| Compound | Symmetry | System | measured | Method | Remark | Result |
|---|---|---|---|---|---|---|
| orthorhombic Ru₂IrAg | Pmmm | - | - | PBEsol | - | electrical resistivity at 300 K 17.4 μΩ-cm |
| rhombohedral Cs₄ZnP₂ | R3̄m | - | - | PBEsol | - | mean atomic volume 40.9 Å3/atom |
| trigonal Mg₂Al₂S₂Se₃ | P3̄m1 | - | - | PBEsol+D3(BJ) | - | bulk modulus K 49 GPa |
| GaAl2N3 | Imm2 | -2% biaxial strain in the (001) plane | GaAl2N3 (alloy, P63mc): band gap = 4.87 eV (film, optical transmittance and reflectance) | HSE06 | - | calculated direct band gap 4.670 eV |
| tetragonal Zr₄AgZn | P4/mmm | constrained to the Ti₄AgZn lattice | - | PBEsol | - | density of electronic states g(E) within roughly 0.2 eV on either side of the Fermi level 0.723 states/eV per atom; polarization-averaged intraband plasma energy 4.306 eV; in-plane Drude plasma frequency 4.389 eV; Drude plasma energy ħω_p along the c axis 4.134 eV; mean ρ_0 × λ over crystal directions 12.44 10⁻¹⁶ Ω m²; ρ_0λ within the basal plane 11.40 10⁻¹⁶ Ω m² |
| chalcostibite CuSbS₂ | Pnma | biaxial ε_∥ = -1%, (001) plane | unstrained CuSbS2 (Pnma): band gap = 1.4 eV (powder, diffuse reflectance) | PBEsol | - | calculated E_g 0.66 eV |
| VPd2 | Immm | - | - | PBEsol | without LO-TO splitting | highest Γ-point phonon frequency 231 cm⁻¹ |
| tetragonal CaAl₂Te₄ | I422 | - | - | TASK | - | electron effective mass 0.33 m₀ |
| CsAg3Br4 | Pm-3m | - | - | TASK | doubtful | directional harmonic mean hole mass ⟨1/m_h*⟩⁻¹ 0.878 m₀ |
| HfTe | P-6m2 | at 4 GPa | - | r2SCAN | - | density of electronic states g(E) within roughly 0.2 eV on either side of the Fermi level 0.105 states/eV per atom |
| cubic Ca₄Sc₆O₁₃ | I4̄3m | - | - | r2SCAN | - | static k value 6.7 |
| monoclinic CsInSe₂ | C2/c | - | - | PBEsol | - | highest Gamma-point phonon wavenumber of the calculated cell 236.1 cm⁻¹ |
| orthorhombic TaPd₂ | Immm | +3.6% (001) biaxial strain, out-of-plane dimension fixed | - | r2SCAN | without LO-TO splitting | highest Γ-point phonon frequency 186 cm⁻¹ |
| rhombohedral In₂Ga₂Al₃As₇ | R3m | - | - | PBEsol | - | ΔE_f -0.31 eV/atom |
| InGa2AlP4 | P3m1 | on the lattice of InGa2AlAs4 | - | MGGAC | - | calculated E_g 1.84 eV |
| tetragonal Ti₃Zn₂In | P4/mmm | - | - | LDA | doubtful: it includes the strain energy of another functional's geometry | ΔE_f -0.22 eV/atom |
| Cd5STe4 | Imm2 | - | - | PET-OMAD-S (machine-learned potential) | - | mean atomic volume 32.1 Å3/atom |
| tetragonal Ta₂W₂Mo | I4mm | - | - | EAM (force field) | - | minimum optical phonon frequency ω_min at the Γ point (imaginary modes negative) 94.01 cm⁻¹ |
| Au3SF2 | Immm | +2.4% uniaxial strain along [100] | - | r2SCAN+D3(BJ) | - | distance from sulfur to the furthest atom in its first coordination sphere 2.452 Å; mean transverse strain ε_trans -0.972 % |
| tetragonal HfVPd₂Si₄ | P4/mmm | - | - | N12 | - | elastic stiffness c33 225.1 GPa; elastic stiffness c44 19.03 GPa; Poisson's ratio from the Hill-averaged bulk and shear moduli 0.434; isotropic aggregate V_P 5.251 km/s; transverse acoustic velocity v_T in polycrystalline form 1.793 km/s; Debye characteristic temperature from elastic data 251.1 K |
| trigonal CrHfAs₂ | P3̄m1 | biaxial ε_∥ = +2%, (0001) plane | - | LDA | - | density of electronic states g(E) within roughly 0.4 eV on either side of the Fermi level 0.569 states/eV per atom; maximum local spin moment 2.644 μB |
| 2H-TaS₂ | - | biaxial ε_∥ = +1.5%, (0001) plane | - | rev-vdW-DF2 | - | minimum optical phonon frequency ω_min at the Γ point (imaginary modes negative) 28.34 cm⁻¹ |
| tetragonal Mg₂SiO₄ | I4̄2d | under an applied pressure of 3 GPa | Mg2SiO4 (forsterite, Pnma) at ambient pressure: band gap = 8.7 eV (300 K, normal-incidence specular reflectance) | DD-r2SCANH | - | calculated direct band gap 9.266 eV |
| trigonal TlGa₂Al₃As₆ | P3m1 | - | - | PBEsol | - | minimum optical phonon frequency ω_min at the Γ point (imaginary modes negative) 25.76 cm⁻¹ |
| cubic CsRbS | F4̄3m | - | - | HSE06 | doubtful | directional harmonic mean hole mass ⟨1/m_h*⟩⁻¹ 2.314 m₀ |
| monoclinic Au₂AgSn | Pm | - | - | HSEsol | - | calculated E_g 0.00 eV |
| zinc blende MgSe | F4̄3m | biaxial ε_∥ = +1.2%, (111) plane | - | PBEsol | - | static k value 7.3 |
| MoZn3 | Pmm2 | - | - | HSE06 | doubtful: it includes the strain energy of another functional's geometry | ΔE_f 0.17 eV/atom |
| rhombohedral Cu₃S₂Se | R3m | - | - | HSE06 | doubtful: it includes the strain energy of another functional's geometry | ΔE_f -0.06 eV/atom |
| ZnSiO3 | R3c | - | - | r2SCAN+D3(BJ)-ATM | - | static k value 24.7 |
| cubic ZrMoV₄ | F4̄3m | - | - | PET-OMat-S (machine-learned potential) | - | mean atomic volume 15.4 Å3/atom |
| Ti3Ir | Cmcm | - | Ti3Ir (Pm-3n): volume = 15.64 Å³/atom (diffraction) | r2SCAN+SOC | - | mean atomic volume 15.6 Å3/atom |